Computed values

Calculations on TaTiSi2 (Pmm2, No. 25) with PET-MAD-S 1.6 (machine-learned potential) yield an arithmetic mean of the Voigt and Reuss shear moduli of 75.45 GPa and an E_VRH of 193.0 GPa.
Calculations on ThO2 (P42/mnm, No. 136) with DFT (r2SCAN) (remark: without LO-TO splitting) yield a highest optical phonon frequency at Γ of 665 1/cm. Experiment gives ThO2 (Fm-3m) a highest zone-centre phonon of 466 cm⁻¹ (by Raman spectroscopy, on a single crystal).
Calculations on monoclinic AlGaO3 with GLLB-SC yield a calculated band-gap energy of 6.10 eV. In experiments on AlGaO3 (alloy, R-3c), the band gap is 6.45 eV (film, XPS energy-loss onset).
Calculations on MoW3S6Te2 (Pm, No. 6) with PBE+D3(BJ) (remark: without LO-TO splitting) yield a highest optical phonon frequency at Γ of 429 1/cm.
Calculations on HfSnCl8 (P2) with PBE+D3(BJ) yield a mean atomic volume of 27.3 Å³/atom.
Calculations on Ti3NbSi2Ge2 (Pmmm, No. 47) (at a pressure of 2.5 GPa) with DFT (PBEsol) yield a calculated band-gap energy of 0.00 eV.
Calculations on RbCd4As3 (R-3m) (-1% biaxial strain in the (0001) plane) with PET-OMat-S (machine-learned potential) yield a total energy per atom referenced to zero strain of 1.325 meV atom⁻¹ and a mean in-plane stress σ_∥ (positive = tensile) of -0.755 GPa.
Calculations on CuKH2O2 (C2, No. 5) with DFT (PBEsol) yield a mean atomic volume of 13.8 Å³/atom.
With DFT (PBE), we obtain for rock-salt AgCl (Fm-3m, No. 225) (biaxially strained by +2.4% in the (111) plane) a calculated minimum direct band gap of 2.778 eV. Experimentally, unstrained AgCl (Fm-3m) has a smallest direct gap of 5.15 eV.
Calculations on NiIrTi2Si4 (Pm, No. 6) with DFT (PBEsol) yield a crystal density of 7.042 g/cm³, an average nearest-neighbour interatomic distance of 2.389 Å, a lattice parameter along the a axis of 4.639 Å, a b of 3.755 Å, a c-axis length of 6.216 Å and a ∠(a, c) of the conventional cell of 91.89 °.
Calculations on Co6PtFe (P4/mmm, No. 123) with EAM (force field) yield a bulk modulus B of 175 GPa.
With SevenNet-l3i5+D3(BJ) (machine-learned potential), we obtain for Ti3Hf2O10 (R-3m, No. 166) (at a pressure of 10 GPa) a mean atomic volume of 9.5 Å³/atom.
Calculations on Al3GaTi4 (Pmmm, No. 47) (biaxially strained by +1.5% in the (010) plane) with DFT (LDA) (remark: doubtful: it includes the strain energy of another functional's geometry) yield a total energy per atom referenced to zero strain of 18.68 meV atom⁻¹.
With PET-OMAD-S+D3(BJ) (machine-learned potential), we obtain for W4SSe7 (P3m1, No. 156) (biaxially strained by +1% in the (0001) plane) a mean atomic volume of 18.8 Å³/atom.
With SevenNet-l3i5 (machine-learned potential), we obtain for TiAl2CaO6 (I-42m, No. 121) a lowest zone-center optical phonon frequency (negative if imaginary) of -287.4 1/cm.
Calculations on Sn3Ag12Sb (Pmm2, No. 25) with DFT (PBEsol) yield a mean atomic volume of 18.3 Å³/atom.
With DFT (PBE), we obtain for WTaS3Se (P3m1) (remark: doubtful: it includes the strain energy of another functional's geometry) a formation energy of -0.87 eV atom⁻¹.
With SevenNet-0 (machine-learned potential), we obtain for Si6C5Ge (P3m1, No. 156) a mean atomic volume of 11.8 Å³/atom.
Calculations on SrSb2Ta2O9 (I4/mmm, No. 139) (at a pressure of 4 GPa) with SevenNet-0 (machine-learned potential) yield a mean atomic volume of 12.8 Å³/atom.
Calculations on SnTe (Pnma, No. 62) with rVV10 yield a mean atomic volume of 34.1 Å³/atom. In experiments on SnTe (Fm-3m), the volume is 31.55 Å³/atom (diffraction).
Calculations on SnPbZn2 (Pm, No. 6) (biaxially strained by -1% in the (001) plane) with MACE-MPA-0 (machine-learned potential) (remark: doubtful) yield a total energy per atom referenced to zero strain of 0.592 meV atom⁻¹ and a mean in-plane stress σ_∥ (positive = tensile) of -0.431 GPa.
With DFT (PBE), we obtain for Co4SiGe (P-6m2, No. 187) a DOS within ~0.2 eV of E_F of 0.987 states/eV per atom.
With DFT (PBE), we obtain for Li2NbTaO6 (R-3) (R-3 order with 100% unlike pairs) a formation energy of -2.64 eV atom⁻¹.
With DFT (r2SCAN), we obtain for Al12CuIr3 (Pmm2, No. 25) (at a pressure of 10 GPa) a maximum first-shell bond length around copper of 2.801 Å and a ΔV/V of -5.840 %.